Calculated properties

crystal  space group  functional  theoretical energy gap [eV]  measured
PdK2S2  Pbam  hybrid DFT (HSE06)  2.21  -
cubic WCaBa2O6  -  DFT (r2SCAN)  3.27  WCaBa2O6 (I4/m): optical gap = 3.6 eV (at room temperature, from the onset of optical absorption)